Compound & Symmetry & System & Theory & Result & measured \\
\hline
alpha-cadmium diphosphide & - & - & DD-r²SCANH & calculated largest gap near EF 2.220 eV; calculated HOMO-LUMO energy gap ΔEHL 2.220 eV & CdP2 (P43212): band gap 2.02 eV (single crystal, 293 K) \\
Mg2Cd4S3Se3 & P3m1, no. 156 & neutral vacant selenium site (next to 1 Cd and 3 Mg), 48-atom supercell & optB86b-vdW & calculated largest gap near EF 0.972 eV; calculated HOMO-LUMO energy gap ΔEHL 0.972 eV & - \\
Mg3Cd2Zn2O7 & Cm, no. 8 & silver on the zinc site (site 1 of 2), substitution level 1/6 & mTASK & calculated largest gap near EF 1.504 eV; calculated HOMO-LUMO energy gap ΔEHL 0.251 eV & - \\
CdIn2GeN4 & I-42m, no. 121 & - & r²SCAN & calculated largest gap near EF 0.449 eV; calculated HOMO-LUMO energy gap ΔEHL 0.449 eV & - \\
ordered GeSe0.5Te0.5 & R3m, no. 160 & arsenic on the tellurium site, substitution level 1/7 & r²SCAN & calculated largest gap near EF 0.428 eV; calculated HOMO-LUMO energy gap ΔEHL 0.000 eV & - \\
LN-type zinc metatitanate & - & selenium on the titanium site, substitution level 1/8 & HSE06 & calculated largest gap near EF 3.990 eV; calculated HOMO-LUMO energy gap ΔEHL 3.990 eV & undoped ZnTiO3 (R-3): band gap 3.1 eV \\
Ca3Gd4O9 & R3, no. 146 & sodium on the calcium site (site 2 of 3), substitution level 1/6 & DSH & calculated largest gap near EF 5.081 eV; calculated HOMO-LUMO energy gap ΔEHL 0.275 eV; net spin magnetization integrated over the cell 55 Bohr magnetons; max. atomic spin moment ms 6.992 Bohr magnetons & - \\
palmierite-type Ba3Nb2O8 & - & strontium on the barium site (4-fold site), substitution level 1/6 & HSE06 & calculated largest gap near EF 6.075 eV; calculated HOMO-LUMO energy gap ΔEHL 6.075 eV & - \\